Simulation summary

MgErIr4 in F-43m by DFT-PBEsol -> magnetic moment per atom 0.48 μB/atom
tetragonal AlFe₂Mn in P4/mmm by DFT-HSE06 -> magnetic moment per atom 2.39 μB/atom; vs observed: AlFe2Mn (Fm-3m): saturation moment per atom = 0.395 μB (magnetization)
α-MnSO₄, -3.6% equibiaxial strain in (001), other strain components zero by optB86b-vdW -> magnetic moment per atom 0.83 μB/atom
TiCo6Pt5 in Cmmm by DFT-r2SCAN (remark: doubtful) -> magnetic moment per atom 0.97 μB/atom
CrMnGe in P63/mmc by DFT-PBEsol (remark: doubtful) -> magnetic moment per atom 0.28 μB/atom
tetragonal Ni₆FeMn in P4/mmm, under an applied pressure of 8 GPa by DFT-PBEsol -> magnetic moment per atom 1.17 μB/atom
monoclinic Nb₂CoO₆ in C2/m by DFT-r2SCAN -> magnetic moment per atom 0.33 μB/atom
LiFeSe2 in I-42d by DFT-PBEsol (remark: not the ground state) -> magnetic moment per atom 0.33 μB/atom
Ti3FePdNi3 in P4mm, on the lattice of Mn3FePdNi3 by DFT-r2SCAN -> magnetic moment per atom 0.66 μB/atom
cubic AlPtCoTi in F4̄3m by r²SCAN-L -> magnetic moment per atom 0.50 μB/atom
hexagonal Sn₃Rh₂RuU₃ in P6̄, +1% (0001) biaxial strain by PBEsol+SOC -> magnetic moment per atom 0.52 μB/atom
monoclinic Co₂W in C2/m, cell parameters taken from TaCo₂ by DFT-r2SCAN (remark: doubtful: it relaxed to a cell whose proportions differ from the given one's by over 8%) -> magnetic moment per atom 0.78 μB/atom